Computed values

[HISS+SOC] Ga₃PAs₂ (space group C222₁, orthorhombic), (110) facet, 15.9-Å-thick slab: calculated minimum direct band gap = 1.882 eV
[HSE06 hybrid DFT] Pb2Sn2SSe3 (space group P4mm), (110) surface, 9.0 Å film: calculated minimum direct band gap = 0.968 eV
[DFT-LDA] Cd₃Zn₃S₄Se₂ (space group C2, monoclinic), (100) facet, 12.1-Å-thick slab: calculated minimum direct band gap = 1.505 eV
[HISS+SOC] Cd₂HgO₃ (space group R3̄m, rhombohedral): calculated minimum direct band gap = 2.404 eV
[GW (G₀W₀@PBEsol)] Bi₂Se₂Te (space group R3m, rhombohedral), 2D sheet, 3-layer slab: calculated minimum direct band gap = 0.383 eV; vs observed: bulk Bi2Se2Te (alloy, R-3m): band gap 0.25 eV (ARPES at 10-80 K)
[HSE06+D3] CdI2 (space group R-3m): calculated minimum direct band gap = 3.492 eV; vs observed: CdI2 (P63mc): smallest direct gap 3.8 eV (at an unstated temperature, by optical reflectivity, on a single crystal)
[HSE06 hybrid DFT] Na₂CrO₄ (space group I4̄2m, tetragonal), (100) facet, 8.3-Å-thick slab: calculated minimum direct band gap = 4.302 eV
[PBEsol+D3(BJ)] ordered Sn₀.₅Ge₀.₂₅Si₀.₂₅ (space group P2₁/m, monoclinic), (001) facet, H-terminated 20.9 Å slab: calculated minimum direct band gap = 0.233 eV
[HSE06 hybrid DFT] Rb₂HgO₂ (space group I4/mmm, tetragonal), (110) facet, 11.6-Å-thick slab: calculated minimum direct band gap = 3.490 eV
[r2SCAN meta-GGA] Hf2CN4 (space group P-3m1), (11-20) surface, 8.8 Å film: calculated minimum direct band gap = 2.418 eV
[HSE06 hybrid DFT] alpha-NaVO₃ (space group C2/c, monoclinic), (110) facet, 13.8-Å-thick slab: calculated minimum direct band gap = 4.592 eV; vs observed: bulk NaVO3 (C2/c): band gap 3.1 eV (powder, 295 K, diffuse reflectance)
[PBEsol+U] Cu2ZnBr4 (space group I-42m): calculated minimum direct band gap = 2.318 eV
[HISS] Cu₂SnBr₆ (space group R3̄, rhombohedral), 2D sheet, 2-layer slab: calculated minimum direct band gap = 2.212 eV
[HSE12s] CsO4Br (space group I41/amd), (001) surface, 11.1 Å film: calculated minimum direct band gap = 6.384 eV
[HSEsol] MgZn₂F₆ (space group P3̄1m, trigonal), (101̄0) facet, 13.3-Å-thick slab: calculated minimum direct band gap = 6.782 eV
[HSE06 hybrid DFT] Cs₂TlCl₅ (space group I4mm, tetragonal), (100) facet, 19.3-Å-thick slab: calculated minimum direct band gap = 3.572 eV
[HSE06 hybrid DFT] ordered InAs₀.₄Sb₀.₆ (space group Cm, monoclinic), (010) facet, 9.0-Å-thick slab: calculated minimum direct band gap = 1.348 eV; vs observed: bulk InAs0.4Sb0.6 (alloy, F-43m): optical gap 0.1 eV (298 K, approximate composition of gap minimum; may be raised by Moss-Burstein shift, optical absorption)
[HSE06 hybrid DFT] CsNaZnS₂, film with its surfaces parallel to the (001) planes, approximately 8 Å thick, indexed in the ordered unit cell, with O on the outermost S sites: calculated minimum direct band gap = 3.075 eV
[HSE06 hybrid DFT] cubic Mg₂Ge: calculated minimum direct band gap = 1.790 eV; vs observed: smallest direct gap 1.64 eV (antifluorite, E0 transition at k = 0, tentative assignment, electroreflectance)
[r2SCAN meta-GGA] FrCuO₂ (space group Cmcm, orthorhombic), (100) facet, 8.2-Å-thick slab: calculated minimum direct band gap = 1.225 eV
[HSE06 hybrid DFT] AuCoO₂ (space group R3̄m, rhombohedral): calculated minimum direct band gap = 2.428 eV
[DFT (PBEsol)] InGa4PAs4 (space group R3m) (remark: doubtful: the gap is so narrow that the bands may be crossed or inverted): calculated minimum direct band gap = 0.056 eV
[DFT (PBEsol)] AcZnAsO (space group P4/nmm, tetragonal), (101) facet, 7.6-Å-thick slab: calculated minimum direct band gap = 1.055 eV
[HISS] Ca₆SeTe₅ (space group C2/m, monoclinic): calculated minimum direct band gap = 3.368 eV
[r2SCAN+D4] α-TeO₂: calculated minimum direct band gap = 3.461 eV; vs observed: smallest direct gap 3.79 eV (alpha-TeO2 (paratellurite), powder, diffuse reflectance spectroscopy)
[HSE06 hybrid DFT] ordered Ga₀.₅Al₀.₅As₀.₅Sb₀.₅ (space group Pmm2, orthorhombic), (010) facet, 10.5-Å-thick slab: calculated minimum direct band gap = 1.597 eV
[WC] ordered Cd₀.₄Zn₀.₆Se (space group R3m, rhombohedral), (112̄0) facet, 4.1-Å-thick slab: calculated minimum direct band gap = 2.486 eV
[HISS] CoPSe (space group P21/c), (100) surface, 11.1 Å film: calculated minimum direct band gap = 1.671 eV
[HISS] ordered InP₀.₅Sb₀.₅ (space group I4̄2d, tetragonal), (110) facet, 8.8-Å-thick slab: calculated minimum direct band gap = 1.880 eV
[DFT (PBEsol)] SrCuBi (space group P63/mmc), (11-20) surface, 9.2 Å film: calculated minimum direct band gap = 0.450 eV
[HSE06 hybrid DFT] BeCd2SeTe2 (space group I-4m2): calculated minimum direct band gap = 1.791 eV, directionally averaged hole effective mass (harmonic mean) = 0.281 m₀
[HISS] HfTi2SiC4 (space group P3m1), (11-20) surface, 5.0 Å film: calculated minimum direct band gap = 1.534 eV